Q: What does DFT-HSE06 give for intermetallic Re2Al (I4/mmm)?
A: The average volume per atom is 14.1 Å^3/atom.

Q: What does r²SCAN+D3 give for osmium sesquisilicide (Pbcn)?
A: The average volume per atom is 13.8 Å^3/atom.
Measurements on it find a volume of 13.74 Å³/atom (diffraction).